Compound	Symmetry	System	Theory	Remark	Maximum zone-center phonon frequency (no LO-TO splitting) [cm-1]	lab value
cubic ZrZnGa	F4̄3m, #216	-	PET-OMat-S (machine-learned potential)	without LO-TO splitting	231	-
WMo5N3	P3m1	-	MACE-MPA-0 (machine-learned potential)	without LO-TO splitting	498	-
pyrite-type SnO₂	Pa3̄, #205	[110]–[001] shear strain: +2.25%	DFT (PBEsol)	without LO-TO splitting	632	unstrained SnO2 (rutile, P42/mnm): highest zone-centre phonon 779.2 cm⁻¹ (powder, Raman)
1T-VS₂	-	uniaxial strain ∥ [112̄0]: +2.4%	r²SCAN+D3(BJ)	without LO-TO splitting	387	unstrained VS2 (P-3m1): highest zone-centre phonon 390 cm⁻¹ (powder, 5 K, far-infrared absorption in a CsI pellet)
tetragonal Hf₃Se₂	I4/mmm, #139	uniaxial strain ∥ [110]: +0.5%	rVV10	without LO-TO splitting	185	-
delafossite CuInO₂	R3̄m, #166	uniaxial strain ∥ [112̄0]: +0.75%	DFT (PBEsol)	without LO-TO splitting	655	unstrained CuInO2 (3-layer polytype, R-3m): highest zone-centre phonon 678 cm⁻¹ (powder, Raman)
tetragonal Ag₄Mg₂InGa	P4/mmm, #123	-	r2SCAN meta-GGA	without LO-TO splitting	236	-
tetragonal Mn₂GeS₄	I4̄2m, #121	-	SevenNet-l3i5 (machine-learned potential)	doubtful: it relaxed to a cell whose proportions differ from the given one's by over 8%; without LO-TO splitting	357	-
CrB-type YCo	-	-	SevenNet-l3i5 (machine-learned potential)	without LO-TO splitting	178	-
cubic TiIrCu₄	F4̄3m, #216	-	PET-MAD-S 1.6 (machine-learned potential)	without LO-TO splitting	391	-
trigonal Hg₃SSe₂	P3m1, #156	uniaxially strained by -2.4% along [112̄0], zero transverse strain	DFT (PBEsol)	without LO-TO splitting	275	-
ScZn2	P6/mmm	-3% biaxial strain in the (0001) plane	DFT-LDA	without LO-TO splitting	266	-